{"formula": "Pb3PtS7Te", "sg": "No. 160", "xc": "rev-vdW-DF2", "volume [A^3/atom]": 26.8}
{"formula": "TaMoSi", "sg": "No. 189", "xc": "DFT-PBEsol", "volume [A^3/atom]": 15.0}
{"formula": "dihafnium silicide", "sg": "No. 140", "xc": "DFT (LDA)", "volume [A^3/atom]": 17.8}
{"formula": "Ga3GeCN3", "sg": "No. 6", "xc": "mBEEF", "volume [A^3/atom]": 11.4}
{"formula": "GeSi2", "sg": "No. 164", "xc": "DFT-r2SCAN", "volume [A^3/atom]": 20.9}
{"formula": "CsLi2ScBr6", "sg": "R-3", "xc": "DFT-r2SCAN", "volume [A^3/atom]": 34.5}
{"formula": "cubic zinc telluride", "case": "ε_[110] = -2.4%, uniaxial", "xc": "Stillinger-Weber (force field)", "volume [A^3/atom]": 28.2, "experiment": "unstrained ZnTe (F-43m): volume = 28.08 Å³/atom (diffraction)"}
{"formula": "Mg2Si2As3P", "sg": "C2", "xc": "PET-OMAD-S (machine-learned potential)", "volume [A^3/atom]": 22.6}
{"formula": "Ba3As2Bi", "sg": "No. 189", "xc": "optB88-vdW", "volume [A^3/atom]": 39.3}
{"formula": "Sc5Co4Ni", "sg": "No. 123", "case": "ε_[100] = +0.8%, uniaxial", "xc": "DFT-HSE06", "remark": "doubtful: the cells may be in different spin or electronic states, so their differences needn't come from the stated change", "volume [A^3/atom]": 16.5}
{"formula": "CuSc2CrO6", "sg": "No. 12", "xc": "DFT-HSE06", "volume [A^3/atom]": 10.9}
{"formula": "FeCu4S4", "sg": "No. 121", "case": "under an applied pressure of 1.5 GPa", "xc": "PET-OMat-S (machine-learned potential)", "volume [A^3/atom]": 16.4}
{"formula": "Be2Zn3CdSeS3Te2", "sg": "No. 1", "xc": "PET-MAD-S 1.6+D3(BJ) (machine-learned potential)", "volume [A^3/atom]": 21.3}
{"formula": "RhCu", "sg": "No. 221", "xc": "DFT-HSE06", "volume [A^3/atom]": 12.9}
{"formula": "RbNaCdSe2", "sg": "I-4m2", "xc": "DFT-r2SCAN", "volume [A^3/atom]": 29.4}
{"formula": "Au2AgSi", "sg": "No. 166", "xc": "DFT-PBEsol", "volume [A^3/atom]": 16.5}
{"formula": "Zr2Pt2Se7Te", "sg": "No. 156", "case": "ε_[1-100] = +1%, uniaxial", "xc": "rVV10", "volume [A^3/atom]": 24.8}
{"formula": "Ni3Zn", "sg": "No. 123", "xc": "DFT-PBEsol", "volume [A^3/atom]": 10.9}
{"formula": "ZrTa2Al4", "sg": "I4/mmm", "xc": "EAM (force field)", "volume [A^3/atom]": 18.3}
{"formula": "NbMn4Cd", "sg": "No. 216", "xc": "MACE-MPA-0 (machine-learned potential)", "volume [A^3/atom]": 13.5}
{"formula": "LaCu", "sg": "No. 166", "xc": "vdW-DF2", "volume [A^3/atom]": 28.4}
{"formula": "KCuSe", "sg": "No. 194", "xc": "DFT-r2SCAN", "volume [A^3/atom]": 24.1, "experiment": "volume = 24.06 Å³/atom (diffraction)"}
{"formula": "Cu2ZnSiO4", "sg": "No. 12", "xc": "PBE0", "volume [A^3/atom]": 10.4}
{"formula": "aluminium thiophosphate", "sg": "No. 16", "xc": "rev-vdW-DF2", "volume [A^3/atom]": 24.8, "experiment": "volume = 23.99 Å³/atom (diffraction)"}
{"formula": "In2AlNP2", "sg": "P3m1", "xc": "MS0", "volume [A^3/atom]": 20.4}
{"formula": "NbPt2", "sg": "Immm", "xc": "DFT-PBEsol", "volume [A^3/atom]": 15.5, "experiment": "volume = 15.60 Å³/atom (diffraction)"}
{"formula": "Ru5Ge2Si3", "sg": "No. 123", "xc": "PET-OMAD-S (machine-learned potential)", "volume [A^3/atom]": 12.8}
{"formula": "BaLaCu2Sn2", "sg": "No. 164", "xc": "DFT-r2SCAN", "volume [A^3/atom]": 27.3}
{"formula": "Mg3Rh2Ni", "sg": "No. 65", "xc": "DFT (LDA)", "volume [A^3/atom]": 13.9}
{"formula": "Sr4CdHgAs4", "sg": "No. 8", "xc": "PET-OMat-S (machine-learned potential)", "volume [A^3/atom]": 29.6}
{"formula": "TaPt", "sg": "No. 123", "xc": "BEEF-vdW", "volume [A^3/atom]": 16.6}
{"formula": "Ni5SiP", "sg": "No. 123", "xc": "DFT-PBEsol", "volume [A^3/atom]": 10.8}